Compound & Symmetry & System & measured & Theory & Average volume per atom [A^3/atom] \\
\hline
Al₇Pt₃ & Im-3m & -2% biaxial strain in the (110) plane & - & PET-MAD-S 1.6 (machine-learned potential) & 16.6 \\
Ta3VN4O4 & Cm & - & - & DFT (PBEsol) & 13.0 \\
α-OSn & - & +1.5% biaxial strain in the (001) plane & unstrained OSn (P4/nmm): volume = 18.13 Å³/atom (296 K, diffraction) & r2SCAN+D3(BJ)-ATM & 17.7 \\
Ge2Sb2Se5 & Cm & +1.6% biaxial strain in the (010) plane & - & optB88-vdW & 28.7 \\